First-principles data

## NaPS3 in No. 71
PBEsol results
ΔHf: -0.55 eV atom⁻¹

## NaInSiO4 in No. 82
SevenNet-l3i5+D3(BJ) (machine-learned potential) results
elastic stiffness c44: 27.54 GPa
Poisson's ratio (Hill): 0.330
vL (polycrystal): 4.494 km/s
transverse wave speed cT in a polycrystalline solid: 2.266 km/s
θD from the mean sound velocity: 305.3 K

## Hf4N2AsSb in P-6m2
r²SCAN results
ΔHf: -1.24 eV atom⁻¹

## BaAuInGe2 in No. 119
r²SCAN results
ρ × λ parallel to the c axis: 39.27 10⁻¹⁶ Ω m²

## Sr2CN2O in No. 166
PBEsol results
average volume per atom: 16.5 A^3/atom

## InGaNAs in No. 6
SevenNet-l3i5 (machine-learned potential) results
remark: without LO-TO splitting
highest phonon wavenumber at q = 0 (without LO–TO splitting): 418 1/cm

## CaMg2CdO4 in No. 65, under biaxial strain of -1.5% in the (001) plane
r²SCAN results
average volume per atom: 11.4 A^3/atom

## RbLiI2 in No. 63
LDA results
ΔHf: -1.72 eV atom⁻¹

## GaAlN2 in C2/m, on the lattice of ScAlN2
r²SCAN results
mean nearest-neighbour distance: 2.026 Å
average Ga-site bond length (5 nearest neighbors): 2.117 Å

## In3AlP3Sb in R3m
PBEsol results
elastic stiffness c44: 25.43 GPa
Poisson's ratio (Hill): 0.305
theoretical Vickers hardness (Hv, empirical model): 4.106 GPa
vL (polycrystal): 4.570 km/s
transverse wave speed cT in a polycrystalline solid: 2.420 km/s
θD from the mean sound velocity: 271.1 K

## AlGa5N6 in R3
PBEsol results
remark: without LO-TO splitting
highest phonon wavenumber at q = 0 (without LO–TO splitting): 686 1/cm

## MgPtIn in I4mm
SevenNet-l3i5 (machine-learned potential) results
Voigt–Reuss–Hill shear modulus: 21.93 GPa
Young's modulus (Voigt–Reuss–Hill average): 61.17 GPa
elastic stiffness c11: 112.1 GPa
elastic stiffness c12: 103.9 GPa
elastic stiffness c13: 76.25 GPa
elastic stiffness c33: 136.4 GPa

## YCa2SbO6 in No. 146
r2SCAN+D3(BJ) results
ΔHf: -2.98 eV atom⁻¹

## CaZnLaAg in No. 99
HSE06 results
density of electronic states g(E) within roughly 0.2 eV on either side of the Fermi level: 0.559 states/eV per atom

## CaAl2O4 in No. 11, under biaxial strain of +0.8% in the (001) plane
r²SCAN results
average volume per atom: 10.5 A^3/atom
measured: unstrained CaAl2O4 (P21/c): volume 12.76 Å³/atom (diffraction)

## TaIrGe in P-6m2, on the lattice of HfIrGe
HISS+SOC results
density of electronic states g(E) within roughly 0.2 eV on either side of the Fermi level: 0.153 states/eV per atom
average band velocity magnitude at EF: 4.466 10⁵ m/s

## BaNiCu2 in No. 166
SevenNet-0 (machine-learned potential) results
elastic stiffness c44: 7.93 GPa
Poisson's ratio (Hill): 0.351

## Ga2Te5 in I4/m, +3.6% shear strain between [001] and [110]
r²SCAN results
εs: 21.6

## PtAu2 in No. 12
EAM (force field) results
average volume per atom: 16.3 A^3/atom

## Li2NbBiO6 in R-3
r2SCANh results
theoretical minimum vertical band gap: 3.088 eV

## Ag2PbO2 in C2/c, -2.4% biaxial strain in the (010) plane
r2SCAN+rVV10 results
theoretical minimum vertical band gap: 1.723 eV

## HgZn3S3Te in No. 160, ε_[1-100] = -0.8%, uniaxial
PBEsol results
remark: doubtful: the cells may differ in a second way, such as a distortion that only some of them made, so their differences needn't come from the stated change
energy relative to the unstrained structure: -0.600 meV atom⁻¹
axial stress under uniaxial loading (tensile positive): 0.114 GPa

## Rh4Ni2AlIn5 in No. 139
PBEsol results
bulk elastic modulus: 166 GPa

## cubic NbCo2Sn
PBEsol results
softest optical mode frequency at q = 0 (negative if unstable): 109.2 1/cm

## Ga3AlPAs3 in R3m, -1.2% biaxial strain in the (11-20) plane
LDA results
remark: doubtful: the result may owe much to the strain of another method's geometry
theoretical minimum vertical band gap: 0.779 eV

## 2H delafossite CuAlO2
optB88-vdW results
theoretical minimum vertical band gap: 2.709 eV

## SrYRu2Ge2 in No. 99
r²SCAN results
density of electronic states g(E) within roughly 0.2 eV on either side of the Fermi level: 0.626 states/eV per atom
ħω_p (directional average): 2.366 eV
Drude ħω_p (ab-plane component): 2.402 eV
ωp ∥ c: 2.292 eV
⟨ρλ⟩ (orientational average): 24.37 10⁻¹⁶ Ω m²
ρ0λ within the basal plane: 23.44 10⁻¹⁶ Ω m²

## HfZrTiS6 in No. 8, ε_[010] = +2.4%, uniaxial
r2SCAN+D3(BJ) results
energy relative to the unstrained structure: 5.209 meV atom⁻¹
axial stress under uniaxial loading (tensile positive): 3.193 GPa

## TaNb4CN4 in P3m1
HISS results
theoretical energy band gap: 0.00 eV

## Nb4Au in No. 12
HSE06 results
remark: without LO-TO splitting
highest phonon wavenumber at q = 0 (without LO–TO splitting): 230 1/cm

## Cu2SnS3 in Imm2, +2% biaxial strain in the (001) plane
HISS results
energy relative to the unstrained structure: 4.151 meV atom⁻¹
avg. in-plane stress (+ = tension): 1.638 GPa

## Al6As5Sb in No. 25
PET-OMat-S+D3(BJ) (machine-learned potential) results
θD from the mean sound velocity: 359.7 K